formula & space group & experiment & functional & remark & atomic volume [Å^3/atom] \\
\hline
Mg3Ni2O6 & I4/mmm & - & r²SCAN & - & 10.2 \\
MgRuCoSi & F-43m & - & GGA-PBEsol & - & 12.2 \\
Y$_{3}$UBi$_{4}$ & Pm-3m & - & GGA-PBEsol & - & 30.4 \\
Nb$_{3}$V$_{5}$ & Cmmm & - & GGA-PBEsol & - & 14.7 \\
ThCr2Si2-type BaRu$_{2}$As$_{2}$ & - & - & rev-vdW-DF2 & - & 21.8 \\
La$_{2}$Cu$_{2}$SO$_{3}$ & R-3m & - & MACE-MPA-0 (machine-learned potential) & - & 21.5 \\
Li$_{4}$OBr$_{2}$ & Fmmm & - & vdW-DF3-opt2 & - & 14.9 \\
WMo3 & Fm-3m & - & MS2 & - & 15.5 \\
MgSc$_{3}$Ni$_{2}$ & P4/mmm & - & SevenNet-l3i5 (machine-learned potential) & - & 18.6 \\
Ni$_{5}$AlIn$_{2}$ & Cmmm & - & MACE-MPA-0 (machine-learned potential) & - & 13.5 \\
Zr2Ti2Fe2As3 & Amm2 & - & r²SCAN & - & 15.3 \\
CsTlCdTiO$_{4}$ & I-4 & - & r²SCAN & - & 19.1 \\
HfZrCo$_{2}$Ni$_{2}$Zn$_{2}$ & P-4m2 & - & GGA-PBEsol & - & 13.3 \\
Ce2CoIr3B4C2 & C222 & - & r²SCAN & - & 12.3 \\
FeGeOSe & Pca2$_{1}$ & - & BEEF-vdW & not the ground state & 19.4 \\
Fe6Co & I4/mmm & - & r²SCAN & - & 11.6 \\
Yb$_{3}$Ag$_{2}$HgGe$_{3}$ & Amm2 & - & HSE12 & - & 22.2 \\
Cs2NaYCl6 & Fm-3m & volume 30.97 Å³/atom (diffraction) & GGA-PBEsol & - & 30.2 \\
Ba$_{3}$In$_{2}$O$_{5}$Te & P4/mmm & - & HSE06 & - & 19.7 \\
Ti$_{12}$Zn$_{2}$AlGa & Fm-3 & - & r²SCAN & - & 16.2 \\
Se (selenium) & Pm-3m & Se (P21/c): volume 30.28 Å³/atom (diffraction) & LDA & - & 21.4 \\
NaAgGaBO$_{4}$ & I-4 & - & r²SCAN & - & 10.9 \\
Cu$_{2}$SiSSe$_{2}$ & Cmc2$_{1}$ & - & GGA-PBEsol & - & 19.2 \\
B2 TaRu & Pm-3m & volume 16.19 Å³/atom (diffraction) & SevenNet-0 (machine-learned potential) & - & 16.1 \\
Pt$_{2}$Ni$_{3}$Al$_{5}$ & P4/mmm & - & r²SCAN & - & 12.8 \\
LaPtSiGe & Amm2 & - & mBEEF & - & 19.9 \\
In4Ga2Sb5P & C2 & - & r²SCAN & - & 25.6 \\
FeSeS & P2/m & - & PET-OMat-S (machine-learned potential) & - & 15.2 \\
Ca3PdGa3Ge2 & P-62m & - & r2SCAN+SOC & - & 20.3 \\
BaHfAsPO8 & Cm & - & HSE06 & - & 15.5 \\
Rb2CdF4 & I4/mmm & - & HSE06 & - & 19.8 \\
Mg$_{5}$Rh$_{6}$Te & Cmmm & - & r²SCAN & - & 15.0 \\